DFT results

GGA-PBE predicts that Na₃BeICl₄ in #129 has a V/N of 26.9 Å^3/atom.
In the lab, Ca2Ir2Si (C2/c) shows a volume of 20.21 Å³/atom (diffraction). GGA-PBE gives Ca₂Ir₂Si in #15 a V/N of 20.6 Å^3/atom.
As measured, BaTm2NiO5 (Immm) has a volume of 13.41 Å³/atom (diffraction). r2SCAN+U predicts that BaTm₂NiO₅ in #71 has a V/N of 13.2 Å^3/atom.
r2SCAN+rVV10 gives NbO₂I in #40 a V/N of 19.3 Å^3/atom.